First-principles data

1. LaAu4In2 [I4/mmm]: HSE06 hybrid DFT volume 21.2 Å3/atom
2. Ag₂In₄BiSbSe₄ [C222]: r2SCAN meta-GGA ρ_calc 5.912 g/cc, mean nearest-neighbor separation 2.693 angstrom, a-axis length 6.302 angstrom, b-axis length 18.69 angstrom, c-axis lattice parameter 6.303 angstrom, average distance from the Se site to its 4 nearest neighbors 2.669 angstrom
3. Pt2Al3 [P-3m1], +0.75% shear strain between [0001] and [1-100]: TM mean density of states in a window of roughly ±0.2 eV centred on EF 0.174 states/eV per atom, E_strained − E_unstrained 0.229 meV per atom, τ_shear 0.614 GPa
4. ScOI [C2/m]: HSE06+D3 shortest I–X distance (X in the first shell) 2.889 angstrom, distance from I to its farthest first-shell neighbor 4.391 angstrom
5. S [C2/m], at 2 GPa: Hartree-Fock calculated VBM–CBM gap 5.18 eV [experiment: S (Fddd) at ambient pressure: band gap 2.6 eV (300 K)]
6. Lu2Cu2SrPbTe6 [Amm2]: HISS calculated VBM–CBM gap 1.57 eV
7. Mo₄Au₃O₁₂ [Im3̄]: HSE06 hybrid DFT calculated VBM–CBM gap 0.00 eV
8. Mo₃Fe [Pm3̄n], at the lattice parameters of V₃Fe: PET-OMat-S (machine-learned potential) VRH shear modulus G 161.8 GPa, Hill-averaged Young's modulus 437.6 GPa, single-crystal elastic constant C11 806.6 GPa, single-crystal elastic constant C12 335.4 GPa, single-crystal elastic constant C44 125.3 GPa, polycrystalline Poisson's ratio ν (Hill average) 0.352
9. Zr2Sn2FeCo [P4212]: DFT (PBEsol) magnetic moment per atom 0.21 μB per atom
10. SrPt₂SiGe [I4mm]: MACE-MPA-0 (machine-learned potential) formation enthalpy -0.81 eV atom⁻¹
11. TGG (Tb₃Ga₅O₁₂): HSE06 hybrid DFT calculated VBM–CBM gap 3.68 eV
12. wurtzite mercury selenide [P6₃mc]: DFT-LDA volume 28.2 Å3/atom [experiment: HgSe (F-43m): volume 27.98 Å³/atom (diffraction)]
13. cobalt(II) iodide, free-standing 2D crystal, at the lattice parameters of CdI₂: r2SCAN meta-GGA hole effective mass (harmonic mean over directions) 0.983 m_0, highest spin moment of any atom 2.535 Bohr magnetons
14. rosiaite (lead metaantimonate), under biaxial strain of -1.5% in the (0001) plane: MACE-MPA-0 (machine-learned potential) volume 15.0 Å3/atom [experiment: unstrained PbSb2O6 (P-31m): volume 14.49 Å³/atom (diffraction)]
15. C22H10Cl4N2 [P-1], at 1 GPa: optB86b-vdW calculated VBM–CBM gap 1.33 eV
16. TaTiIr₆ [P6̄m2]: r2SCAN meta-GGA ρ_calc 19.58 g/cc, mean nearest-neighbor separation 2.726 angstrom, a-axis length 5.518 angstrom, c-axis lattice parameter 4.445 angstrom, average distance from the Ti site to its 12 nearest neighbors 2.750 angstrom
17. neon [P6₃/mmc]: rVV10 electron effective mass 0.77 m_0 [experiment: Ne (solid, Fm-3m): electron mass 0.5 m_e (from Wannier series of CH3I impurity, impurity exciton spectra)]
18. GaAl₃SbPAs₂ [Amm2]: GFN1-xTB (tight binding) volume 23.0 Å3/atom
19. Fe₂ZnSi [P4/mmm], [001] axis strained by +4.5%, remaining dimensions unchanged: PBEsol+DMFT max. long-lived d moment (PM state) 0.620 Bohr magnetons, maximum instantaneous local moment of a d shell 1.751 Bohr magnetons, quasi-particle mass in units of the bare band mass 1.770
20. Li₁₀SiP₂S₁₂ [P4₂mc]: DFT (PBEsol) volume 18.6 Å3/atom
21. SnZnSi₂O₆ [R3], at the lattice parameters of SnZnGe₂O₆: r2SCAN+rVV10 median optical transition energy 8.431 eV
22. FeCoSi [Pnma], under biaxial strain of +1.2% in the (010) plane: DFT (PBEsol) a-axis length 4.857 angstrom, b-axis length 3.684 angstrom, c-axis lattice parameter 7.119 angstrom, ρ_calc 7.450 g/cc, mean nearest-neighbor separation 2.309 angstrom, shortest Co–X distance (X in the first shell) 2.282 angstrom [experiment: FeCoSi (Pnma): a = 4.942, b = 3.776, c = 7.172 Å (powder, Guinier X-ray diffraction, on the paper's own axes)]
23. Ni4Si [P4/nmm]: MACE-MPA-0 (machine-learned potential) formation enthalpy -0.21 eV atom⁻¹
24. germanium dibromide [P6₃mc]: DFT-LDA hole effective mass (harmonic mean over directions) 1.575 m_0